Calculated properties

1. MoRu2Ni (P4/mmm): r2SCAN+rVV10 near-Fermi-level density of states (DOS, window half-width ≈ 0.2 eV) 0.597 states/eV per atom, average electron speed at the Fermi level 4.984 10⁵ m/s
2. Mg2Zn2STe3 (Pmm2): r2SCAN mean bond length at the Zn site for 4-fold coordination 2.599 Å
3. InGa2AsBi2 (I-4m2): PBEsol near-Fermi-level density of states (DOS, window half-width ≈ 0.2 eV) 0.126 states/eV per atom, G_VRH 18.84 GPa, E_Hill 49.64 GPa, single-crystal elastic constant C11 71.68 GPa, single-crystal elastic constant C12 28.26 GPa, single-crystal elastic constant C13 35.89 GPa
4. red zinc diphosphide: EV93 calculated VBM–CBM gap 1.69 eV [measured: band gap 2.14 eV (300 K, indirect absorption edge)]
5. AuCu3Zn4 (P4/mmm), shear strain of +3% between the [100] and [001] directions: PET-OMat-S (machine-learned potential) minimum optical phonon frequency ω_min at the Γ point (imaginary modes negative) 72.64 cm-1
6. gallium monoarsenide (GaAs) (P63/mmc): PET-OMAD-S (machine-learned potential) G_VRH 11.48 GPa, E_Hill 32.79 GPa, single-crystal elastic constant C11 86.65 GPa, single-crystal elastic constant C12 64.83 GPa, single-crystal elastic constant C13 68.82 GPa, single-crystal elastic constant C33 114.7 GPa [measured: GaAs (F-43m): Young's modulus 117 GPa; GaAs (zincblende, F-43m): shear modulus 48.8 GPa (isotropic polycrystal average)]
7. CoZn5 (R32): HISS minimum optical phonon frequency ω_min at the Γ point (imaginary modes negative) 103.4 cm-1
8. Sc2NiPd (P4/mmm): rMS-RPBEl (remark: doubtful) near-Fermi-level density of states (DOS, window half-width ≈ 0.2 eV) 0.599 states/eV per atom
9. ScMoB2 (Amm2): optB88-vdW near-Fermi-level density of states (DOS, window half-width ≈ 0.2 eV) 0.385 states/eV per atom, average electron speed at the Fermi level 4.223 10⁵ m/s
10. HfPtNiGa (P-6m2): PBEsol near-Fermi-level density of states (DOS, window half-width ≈ 0.2 eV) 0.513 states/eV per atom, G_VRH 69.54 GPa, E_Hill 185.6 GPa, single-crystal elastic constant C11 279.9 GPa, single-crystal elastic constant C12 155.8 GPa, single-crystal elastic constant C13 122.3 GPa
11. YAgS2 (P-3m1), lattice parameters set to YAgSe2 values: HSE06 calculated minimum direct band gap 3.194 eV
12. Na2K2SSe (P4mm): PBEsol mean electronic dielectric constant ε∞ 3.999, polarization-averaged long-wavelength refractive index 2.000
13. In4AuSb5 (Imm2), lattice parameters set to In4GaSb5 values: PBEsol (remark: without LO-TO splitting) highest-frequency Γ mode without LO–TO splitting 170 cm-1
14. aluminium antimonide (AlSb), ε_[110] = +1%, uniaxial: HSE06 calculated minimum direct band gap 2.188 eV, ΔE vs. the undeformed cell 0.762 meV per atom, applied uniaxial stress (σ > 0 for tension) 0.850 GPa [measured: unstrained AlSb (zincblende, F-43m): smallest direct gap 2.3 eV (0 K, at zone centre)]
15. Zn2CdHgS3Se (Amm2): HSE06 heat of formation -0.71 eV per atom
16. Rb3LuBr4Cl2 (P-1): MS1 calculated VBM–CBM gap 5.26 eV